formula, symmetry, system, method, remark, result, observed
UCoGeH2, P6_3/mmc, -, DFT (PBEsol), -, density 11.39 g/cm³; states at Fermi level 1.44 per eV per atom, -
Ta4C3N, Pm-3m, (100) surface, DFT (r2SCAN), -, adsorption energy of whole CH4 in r2SCAN -0.10 eV, -
NbMo3O11, R3m, -, DFT (r2SCAN), -, shear modulus 23 GPa; Young's modulus 59 GPa, -
La12ZrPd12Sn11, Amm2, -, DFT (r2SCAN), -, net magnetic moment 0.0 μB per atom, -
Na4W5S20, P1, -, r2SCAN+rVV10, -, density 4.14 g/cm³; cohesive energy 4.44 eV/atom, -
CdAl12Sn5O24, Pm, -, r2SCANh, -, computed band gap with spin-orbit coupling 4.18 eV; density 3.91 g/cm³; energy above competing phases 124 meV/atom, -
MoZn4In7Sn4Sb15Br, P1, (001) surface, r2SCAN+rVV10, -, surface energy 0.6 J/m², -
Sc2CuC2, I4/mmm, -, DFT (r2SCAN), -, density 4.44 g/cm³; cohesive energy 5.78 eV/atom; states at Fermi level 0.377 per eV per atom, -
Zr3GeO8, I-42m, O-site vacancy (V(O)), the study of a defect in DD-RSH-CAM (on r2SCAN's structures), -, "defect's donor level by DD-RSH-CAM, below the conduction-band bottom 2.94 eV; defect's acceptor level by DD-RSH-CAM, above the valence-band top 5.85 eV; defect's deepest level by DD-RSH-CAM, from the nearer band edge 2.94 eV", -
KBa4SiS4, Pban, -, DFT (r2SCAN), -, formation energy -1.9 eV per atom, -
Mg3GaN, Pm-3m, -, DFT (r2SCAN), -, net magnetic moment 0.0 μB per atom, -
Ca6NiCu5As6, P-62m, -, hybrid DFT (HSE06), -, net magnetic moment 0.0 μB per atom, -
W3Mo, Cmcm, -, DFT (r2SCAN), -, density 16.97 g/cm³; energy above competing phases 2 meV/atom; cohesive energy 7.39 eV/atom; states at Fermi level 0.40 per eV per atom, -
MnGaN2, Pna2_1, -, DFT (r2SCAN), -, computed band gap 0.3 eV, -
Sr3IrAsH5, P-6, -, DFT (r2SCAN), -, formation energy -0.7 eV per atom, -
MgAl2GeP4, I-42m, -, DFT (r2SCAN), -, bulk modulus 81 GPa, -
ZrI2, P63/mmc, -, rev-vdW-DF2, -, volume 30 Å³ per atom, ZrI2 (P21/m): volume = 31.61 Å³/atom (diffraction)
LiBe2BO4, I-42m, -, hybrid DFT (HSE06), -, formation energy -2.6 eV per atom, -
Ba7Ca8PbO16, Pm, -, r2SCAN0, -, net magnetic moment 0.0 μB per atom, -
W2Co3Ge, P6_3/mmc, "(0001) surface, without spin polarization", DFT (PBEsol), -, work function 4.5 eV, -
CsRbInAlSe4, P4/nbm, -, r2SCAN+rVV10, -, formation energy -1.2 eV per atom, -
beta-cristobalite-type GeO2, I-42d, -, hybrid DFT (HSE06), -, computed least direct gap 6.00 eV; density 3.50 g/cm³, "GeO2 (amorphous): density = 3.655 g/cm³ (initial bulk density of shock-wave sample); GeO2 (rutile, P42/mnm): band gap = 4.68 eV (10 K, optical absorption)"
MgCdTe2, I-42d, Sb atom occupying a Te lattice site (Sb(Te)), "the study of a defect (r2SCAN+rVV10, against HSE06's band edges)", -, "defect's formation energy in mid-gap, under the growth that favours it 0.92 eV", -
Zn12ScZrTi4O7N11, Pc, (010) surface, DFT (r2SCAN), "on (010), C next to Sc, H to O and Sc", barrier to splitting adsorbed CH4 in r2SCAN 0.84 eV; barrier to splitting gaseous CH4 in r2SCAN 0.47 eV; transition-state energy for splitting CH4 in r2SCAN 0.47 eV, -